Simulation summary

w-BN (P63mc, hexagonal) was studied in PET-OMat-S (machine-learned potential), where its volume equals 6 Å^3/atom. Experimentally, BN (F-43m) has a volume of 5.91 Å³/atom (diffraction). Within PET-OMAD-S (machine-learned potential), Hg4SSeTe2 (R3m, rhombohedral) (remark: without LO-TO splitting) is found to have a maximum zone-center phonon frequency (no LO-TO splitting) of 236 cm⁻¹. Ga3PAs2 (Cc, monoclinic) was studied in PET-OMat-S (machine-learned potential), where its E_form equals -0.4 eV per atom. Within MACE-MPA-0+D3(BJ) (machine-learned potential), HfZrTi2Se8 (Pm, monoclinic) is found to have a volume of 21 Å^3/atom. Within WC, Fe5Pt2Ni3 (P4/mmm, tetragonal) is found to have a calculated bandgap of 0.0 eV. W2MoCrN4 (P-3m1, trigonal) (-3% [0001] uniaxial strain) was studied in SevenNet-0 (machine-learned potential), where its energy relative to the unstrained structure equals 15.02 meV per atom and its uniaxial stress (tension positive) equals -14.58 GPa. Within LDA, B27 TiSi (-1.2% [100] uniaxial strain) is found to have a maximum distance from Ti to its first-shell neighbors of 2.709 angstrom and a mean ε_trans of 0.325 %. Within PET-OMAD-S (machine-learned potential), HfWSiC (Pmmm) is found to have an E_form of 0.3 eV per atom. Within PBE, GeSi7 (P-43m, cubic) (ε_biax = -0.75% in the (001) plane) is found to have a minimum optical phonon frequency ω_min at the Γ point (imaginary modes negative) of 118.4 cm⁻¹. Within PBEsol, HfZr2TaSe8 (C2/m, monoclinic) (remark: doubtful: it includes the strain energy of another functional's geometry) is found to have an E_form of -1.2 eV per atom. Within r2SCAN, cubic NaTaO3 (Pm-3m) (+1% biaxial strain in the (001) plane) is found to have an energy relative to the unstrained structure of 3.778 meV per atom and an average of the two in-plane principal stresses (tension taken as positive) of 5.096 GPa. Within PBE, Ta2N (P-3m1) is found to have a cell parameter a of 3.104 angstrom, a lattice parameter c of 4.881 angstrom, a density of 15.32 g/cm³ and a mean nearest-neighbour (NN) spacing of 2.180 angstrom. In experiments on it, a = 3.048, c = 4.918 Å (Mo2C type, pseudohexagonal). In experiments on Ta2N (hexagonal, P63/mmc), the density is 15600 kg/m³. Ga2PAs (P-4m2) was studied in PBE, where its incompressibility equals 69 GPa. Within PBE, Nb2SeS (P-6m2, hexagonal) is found to have a D(E) averaged from about 0.2 eV below to about 0.2 eV above E_F of 0.751 states/eV per atom and a mean Fermi velocity ⟨v_F⟩ of 4.496 10⁵ m/s. TaCr4C5 (R-3m, rhombohedral) was studied in rev-vdW-DF2, where its D(E) averaged from about 0.2 eV below to about 0.2 eV above E_F equals 0.833 states/eV per atom. Cs2CuF6 (Fm-3m, cubic) (uniaxial ε_[111] = -3%, ε_⊥ = 0) was studied in PBE, where its D(E) averaged from about 0.2 eV below to about 0.2 eV above E_F equals 0.600 states/eV per atom, its spin polarization near the Fermi level equals 99.99 %, its largest local spin magnetic moment μ_spin equals 0.483 μB, its energy relative to the unstrained structure equals 1.928 meV per atom and its uniaxial stress (tension positive) equals -0.833 GPa.